Calculated properties

Calculations on AgSrSF in P4/nmm with HSEsol yield a computed minimum direct band gap of 2.27 eV, a theoretical density of 5.62 g/cm³ and a signed distance to the hull of all other phases (positive above) of -7 meV/atom.
Calculations on HfTeS in P3m1 with r²SCAN+rVV10 yield a computed band gap of 0.00 eV.
Calculations on barium copper hydride (BaCuH3) in P63mc with r2SCAN yield a computed band gap of 0.87 eV.
With rev-vdW-DF2, we obtain for rubidium oxide (Rb2O) in R-3m a mean atomic volume of 28.8 Å³ per atom. Experiment gives Rb2O (Fm-3m) a volume of 25.52 Å³/atom (diffraction).
With r2SCAN, we obtain for yttrium iron cobalt carbide (Y7Fe14Co8C) in Fm-3m a ΔH_f of -0.09 eV/atom.
With PBE, we obtain for the Ta-Cu-Al compound Ta4Cu5Al3 in Amm2 a theoretical density of 10.77 g/cm³, a signed distance to the hull of all other phases (positive above) of 18 meV/atom, a cohesive energy of 5.23 eV/atom and a total density of states (TDOS) at E_F of 1.01 per eV per atom.
With r2SCAN, we obtain for MgZn2S3O12 in I-4 a theoretical density of 2.64 g/cm³, a signed distance to the hull of all other phases (positive above) of 32 meV/atom and a cohesive energy of 4.37 eV/atom.
Calculations on GaBe2BS5 in P1 with HSE06 yield a computed minimum direct band gap of 4.03 eV.
Calculations on BaAgSn in P-6m2 with r2SCAN yield a theoretical density of 6.51 g/cm³, a signed distance to the hull of all other phases (positive above) of 23 meV/atom, a cohesive energy of 3.26 eV/atom and a total density of states (TDOS) at E_F of 0.23 per eV per atom.
With r²SCAN+U+rVV10, we obtain for V3O5F in Pc a computed minimum direct band gap of 0.57 eV.
Calculations on niobium telluride (NbTe2) in P63/mmc with r²SCAN+rVV10 yield a theoretical density of 7.07 g/cm³, a signed distance to the hull of all other phases (positive above) of 16 meV/atom, a cohesive energy of 4.46 eV/atom and a total density of states (TDOS) at E_F of 0.63 per eV per atom. In experiments on NbTe2 (hexagonal), the density is 7.62 g/cm³.
With r2SCAN, we obtain for Y2Co9Ni6Cu2 in C2/m a ΔH_f of -0.10 eV/atom.
With r2SCAN, we obtain for the Co-Zn-Ga compound Co3Zn5Ga4 in P4/mmm a net spin moment of 0.00 Bohr magnetons per atom.
With r²SCAN+rVV10, we obtain for cesium thorium selenide (Cs2ThSe3) in C2/m a decomposition energy for Se(s) loss of 3.43 eV per Se atom and a first-stage gravimetric selenium release capacity of 9.0 %.
Calculations on the Gd-Mg-Pd compound Gd4Mg2Pd3 in Cmmm with r2SCAN yield a mean atomic volume of 24.7 Å³ per atom.
With r²SCAN+rVV10, we obtain for the Pd-Hg-Pb compound Pd3Hg4Pb3 in Im-3m a ΔH_f of -0.12 eV/atom.
Calculations on cesium copper zirconium sulfide (CsCuZrS3) in Cmcm with HSE06 yield a computed minimum direct band gap of 1.50 eV. Experimentally, CsCuZrS3 (Cmcm) has a band gap of 1.42 eV (diffuse reflectance).
With r²SCAN+rVV10, we obtain for magnesium zinc sulfide (MgZnS2) in R-3m a theoretical density of 3.81 g/cm³, a signed distance to the hull of all other phases (positive above) of 157 meV/atom and a cohesive energy of 3.59 eV/atom.
Calculations on SmTe2 in I4/mmm with PBE (remark: 4f moments left out) yield a net spin moment of 0.00 Bohr magnetons per atom.
Calculations on chalcopyrite CuTlTe2 with r²SCAN+rVV10 yield a theoretical density of 7.04 g/cm³, a signed distance to the hull of all other phases (positive above) of 44 meV/atom, a cohesive energy of 3.01 eV/atom and a total density of states (TDOS) at E_F of 0.05 per eV per atom.
With HSE06, we obtain for iron gallium sulfide (Fe2Ga3S7) in P1 a computed minimum direct band gap of 2.09 eV.
Calculations on iron boride (FeB4) in Pnnm with r2SCAN yield a bulk elastic modulus of 283 GPa. Experimentally, it has a bulk modulus of 252 GPa (orthorhombic Pnnm, 300 K, single crystal X-ray diffraction in diamond anvil cell).
Calculations on strontium magnesium hafnium oxide (Sr3MgHfO6) in R-3c with r2SCAN yield a ΔH_f of -3.19 eV/atom.
Calculations on scandium nickel silicide (ScNi2Si3) in I4/mmm with PBE yield a net spin moment of 0.00 Bohr magnetons per atom.
Calculations on BaYCuSe3 in Cmcm (gap: HSE06, wavelength: 589, thickness: 500) with r²SCAN with independent particles and HSE06's gap, where absorption reaches 1 per μm (remark: by direct transitions alone, 0.70 eV above the indirect gap) yield an optical absorption edge taken at α = 1 μm⁻¹ of 2.51 eV.
With r2SCAN, we obtain for CHA-type SiO2 a mean atomic volume of 22.0 Å³ per atom. In the lab, SiO2 (P3121) shows a volume of 12.58 Å³/atom (diffraction).
Calculations on β-SrBr2 in Fm-3m with r2SCAN yield a computed band gap of 4.85 eV.
Calculations on sodium plutonium oxide (Na5Pu3O12) in P-6 with PET-OMat, harmonic, on a structure that the potential relaxed and DFT didn't yield a lowest zone-center optical phonon frequency (MLIP, imaginary shown as negative) of -65 cm⁻¹, a MLIP highest zone-center phonon frequency without the non-analytical correction of 743 cm⁻¹, a lowest phonon frequency at cell-doubling wavevectors from a machine-learning potential (negative if imaginary) of -65 cm⁻¹, a largest imaginary phonon frequency from a machine-learning potential (given as negative, 0 if none) of -65 cm⁻¹ and a maximum phonon frequency (machine-learning potential) of 756 cm⁻¹.
Calculations on beryllium manganese nitride (Be3MnN3) in C2221 with r2SCAN yield a theoretical density of 3.63 g/cm³, a signed distance to the hull of all other phases (positive above) of 163 meV/atom and a cohesive energy of 5.02 eV/atom.
Calculations on TiCrOBr7 in Fmm2 with PBE yield a net spin moment of 0.10 Bohr magnetons per atom.
Calculations on GaSbO4 in I41md with r²SCANh yield a computed minimum direct band gap of 2.79 eV, a computed band-gap energy (incl. SOC) of 2.79 eV, a theoretical density of 6.65 g/cm³ and a signed distance to the hull of all other phases (positive above) of -106 meV/atom. Measurements on GaSbO4 (tetragonal, P42/mnm) find a density of 6.57 g/cm³ (powder, from lattice parameters, X-ray density).
Calculations on YSiTe3 in P21/c with r²SCAN+rVV10 yield a mean atomic volume of 30.2 Å³ per atom.